DFT results

[r²SCAN] Mg2NiGaO6 (R3, No. 146): density of states within about 0.2 eV of the Fermi energy = 0.495 states/eV per atom, degree of spin polarisation around E_F = -96.51 %, maximum site-projected spin moment = 0.169 Bohr magnetons
[SevenNet-l3i5 (machine-learned potential)] K2TaCl6 (Fm-3m), -0.5% biaxial strain in the (110) plane: elastic strain energy = 0.085 meV per atom, average in-plane stress (tensile positive) = -0.091 GPa
[HSE06] T-yttrium niobate, +1% isotropic strain within the (001) plane: calculated direct band gap = 5.572 eV, median of the energy distribution of optical transitions = 9.783 eV [measured: unstrained YNbO4 (monoclinic fergusonite, C2/c): band gap = 4.55 eV (powder, UV-vis diffuse reflectance)]
[HSE06] La2C2N4ClF (Pm): calculated energy band gap = 4.6 eV
[LDA] Cu2MgCl4 (I-42m, No. 121): calculated energy band gap = 1.4 eV
[r2SCAN0] Na2SeCl2Br4 (I4/m, No. 87): calculated energy band gap = 3.7 eV
[HSE06] La2CrAlO6 (P4/mmm) (remark: not the ground state): calculated energy band gap = 3.3 eV
[optB88-vdW] PbZn3Se2Te2 (Pmm2, No. 25): calculated energy band gap = 0.8 eV
[r²SCAN] VCo6Ge6 (P6/mmm, No. 191), constrained to the HfCo6Ge6 lattice: average nearest-neighbor distance = 2.430 Å, average V-site bond length (20 nearest neighbors) = 3.014 Å
[HSE06] CuBr3 (R-3m, No. 166), constrained to the AgBr3 lattice: calculated direct band gap = 0.763 eV
[PET-MAD-S 1.6 (machine-learned potential)] Ag3Sn5 (Pmmm, No. 47) (remark: without LO-TO splitting): highest Γ-point phonon frequency = 118 1/cm
[r²SCAN] Pt2Ni3Al5 (C2/m), +3% biaxial strain in the (001) plane: longest Ni bond length in the first coordination shell = 3.097 Å, ε_⊥ (normal to the (001) plane) = -2.178 %
[HSE06] MgCd6ZnS8 (P-42m), at 4 GPa: dilatation ΔV/V = -5.575 %
[rev-vdW-DF2] α-arsenic, -2.4% isotropic strain within the (0001) plane: volume per atom = 22 A^3/atom [measured: unstrained As (R-3m): volume = 21.53 Å³/atom (diffraction)]
[PBEsol] Ba2Bi2O5 (P21/c, No. 14): m_e* = 0.60 m_e
[PBEsol] L12 FePt3, -1.6% isotropic strain within the (001) plane (remark: not the ground state): crystal density = 18.82 g/cc, average nearest-neighbor distance = 2.683 Å, d_min(Fe–first shell) = 2.683 Å, longest Fe bond length in the first coordination shell = 2.731 Å, ε_⊥ (normal to the (001) plane) = 1.841 % [measured: unstrained FePt3 (isoferroplatinum, Pm-3m): density = 18.41 g/cm³ (calculated from X-ray cell)]
[PBEsol] Sc2PdCu (Fm-3m) (remark: doubtful: differences from other cells or methods may come from unequal k-meshes, smearings or other settings): modulus of rigidity (Hill average) = 41.26 GPa, polycrystalline Young's modulus (Hill) = 110.2 GPa, c11 = 155.0 GPa, c12 = 89.32 GPa, c44 = 48.05 GPa
[HSE06] GdNiO2 (P4/mmm): c13 = 50.77 GPa, c33 = 289.6 GPa, c44 = 33.92 GPa, maximum site-projected spin moment = 6.976 Bohr magnetons, Poisson's ratio (Voigt–Reuss–Hill average) = 0.309, v_L (polycrystal) = 5.473 km/s
[r²SCAN] stannite-type silver zinc tin sulfide: volume per atom = 23 A^3/atom
[r2SCAN+D3(BJ)] C30H18 (P21/c, No. 14), under 2 GPa pressure (remark: doubtful): m_h* (harmonic average over directions) = 1.007 m_e
[HSE06] ordered Zn2S0.5Se0.5Po (I-42m, No. 121), uniaxial strain ε = +2% along [110]: lattice constant a = 6.015 Å, c = 11.77 Å, crystal density = 6.165 g/cc, average nearest-neighbor distance = 2.501 Å, d_min(Se–first shell) = 2.535 Å, longest Se bond length in the first coordination shell = 2.557 Å
[PBEsol] InAl4P4N (Imm2, No. 44): polycrystalline transverse sound velocity = 3.844 km/s, Debye temperature from elastic constants = 477.8 K
[TASK] BaLaO6I (P312, No. 149): m_e* = 1.09 m_e
[PBEsol] Sb2SeO6 (Ccce, No. 68): median of the energy distribution of optical transitions = 5.497 eV